{"compound": "rhombohedral Sc₃AlN₄", "space_group": "R3̄m", "system": "Ti(Sc) center (site 1 of 2), 1 in 12", "method": "r2SCAN meta-GGA", "substitution energy [eV]": 0.46}
{"compound": "MoGe2", "system": "(001) film, about 8 Å thick", "method": "GGA-PBEsol", "vacuum work function [eV]": 4.46}
{"compound": "wurtzite gallium phosphide(112̄0)", "system": "3.8 Å film", "method": "HSE06@PBE", "calculated lowest direct bandgap [eV]": 2.764, "experimental value": "GaP (P63mc): band gap = 2.19 eV (nanostructure, film, 10 K, photoluminescence excitation)"}
{"compound": "orthorhombic Mo₂AsP(100)", "space_group": "Pmn2₁", "system": "9.9 Å film", "method": "GGA-PBE", "calculated band gap E_g [eV]": 0.00}
{"compound": "tetragonal Pb₂Sn₂TeSe₃", "space_group": "I4/mmm", "method": "PET-OMat-S (machine-learned potential)", "average volume per atom [Å³ per atom]": 30.4}
{"compound": "Ni₂ZnGa", "system": "(110) slab, about 8 Å thick", "method": "GGA-PBEsol", "vacuum work function [eV]": 4.82}
{"compound": "Ge2SSe3", "space_group": "C2", "system": "V substituting for Ge (next to 2 S and 2 Se), 1 in 12", "method": "r2SCAN meta-GGA", "net spin magnetic moment per cell [Bohr magnetons]": 1, "highest spin magnetic moment among all atomic sites [Bohr magnetons]": 0.990}
{"compound": "triclinic ZrGe₂Si₃O₁₂", "space_group": "P1", "method": "MACE-MPA-0+D3(BJ) (machine-learned potential)", "remark": "doubtful: the cell and its end members may not have kept one structure", "mixing energy relative to GeSiO₄ and ZrSiO₄ in the P2 structure [meV/atom]": 1.482}
{"compound": "romarchite (tin monoxide)", "system": "two-dimensional crystal, 2 layers", "method": "PBEsol+D3(BJ)", "calculated band gap E_g [eV]": 0.95, "experimental value": "SnO (P4/nmm): optical gap = 4.2 eV (nanostructure, 1 layer, electron energy-loss onset)"}
{"compound": "delta′-NbN", "space_group": "P63/mmc", "system": "(10-10) surface, 7.6 Å film", "method": "DFT-LDA", "vacuum work function [eV]": 3.90, "experimental value": "NbN (phase not stated): work function = 3.92 eV"}
{"compound": "trigonal TaMoSSe₃", "space_group": "P3m1", "system": "As(Se) center (site 2 of 3), under +1% of biaxial strain in the (0001) plane, 8.33% As", "method": "PBE+D3(BJ)", "density of electronic states g(E) within roughly 0.4 eV on either side of the Fermi level [states/eV per atom]": 0.393}
{"compound": "scheelite-type lead molybdate", "method": "PET-OMat-S (machine-learned potential)", "average volume per atom [Å³ per atom]": 15.5, "experimental value": "volume = 14.88 Å³/atom (diffraction)"}
{"compound": "cubic platinum", "space_group": "Fm3̄m", "system": "Au(Pt) center, 1 in 27", "method": "GGA-PBEsol", "remark": "doubtful", "density of electronic states g(E) within roughly 0.4 eV on either side of the Fermi level [states/eV per atom]": 1.452}
{"compound": "In2NP", "space_group": "P3m1", "system": "C substituting for N, 1 in 9", "method": "revPBE+D3(BJ)", "substitution energy [eV]": 1.85}
{"compound": "zinc blende aluminum phosphide(110)", "system": "9.6 Å film", "method": "DFT-LDA", "specific surface energy [J/m²]": 1.09}
{"compound": "orthorhombic GeSi₃O₈", "space_group": "Cmmm", "system": "Nb(Ge) center, 1 in 4", "method": "r2SCAN meta-GGA", "substitution energy [eV]": -1.10}
{"compound": "orthorhombic Sr₈Pt₃Au₅As₈", "space_group": "Amm2", "method": "GGA-PBE", "crystallographic density D_x [g cm⁻³]": 7.933, "avg. NN distance r_NN [Å]": 2.795, "a [Å]": 8.870, "cell length b [Å]": 8.819, "lattice constant c [Å]": 15.36, "mean Pt–neighbor distance (3 nearest neighbors) [Å]": 2.497}
{"compound": "rhombohedral zinc germanium nitride(101̄0)", "space_group": "R3̄m", "system": "4.3 Å film", "method": "DFT-LDA", "vacuum work function [eV]": 5.05}
{"compound": "cubic WGe(001)", "space_group": "P2₁3", "system": "12.5 Å film", "method": "r2SCAN meta-GGA", "specific surface energy [J/m²]": 1.83}
{"compound": "kesterite CZTS", "system": "Pb(Cu) center (site 2 of 2), 1 in 8", "method": "PET-MAD-S 1.6+D3(BJ) (machine-learned potential)", "substitution energy [eV]": 1.44}
{"compound": "hexagonal NbWTe₄", "space_group": "P6̄m2", "system": "neutral Nb(Te) center (next to 3 Nb), 24-atom cell", "method": "rev-vdW-DF2", "density of electronic states g(E) within roughly 0.4 eV on either side of the Fermi level [states/eV per atom]": 0.328}
{"compound": "Si2GeN4", "space_group": "P21/m", "system": "(010) surface, 4.4 Å film", "method": "revPBE", "remark": "doubtful: it includes the strain energy of another functional's geometry", "specific surface energy [J/m²]": 2.30}
{"compound": "monoclinic Sc₃InGaN₅", "space_group": "Cm", "method": "GGA-PBE", "mean In–neighbor distance (6 nearest neighbors) [Å]": 2.321, "mean Ga–neighbor distance (6 nearest neighbors) [Å]": 2.217}
{"compound": "BaSeS", "space_group": "Cc", "method": "PET-OMat-S (machine-learned potential)", "bulk modulus B [GPa]": 31}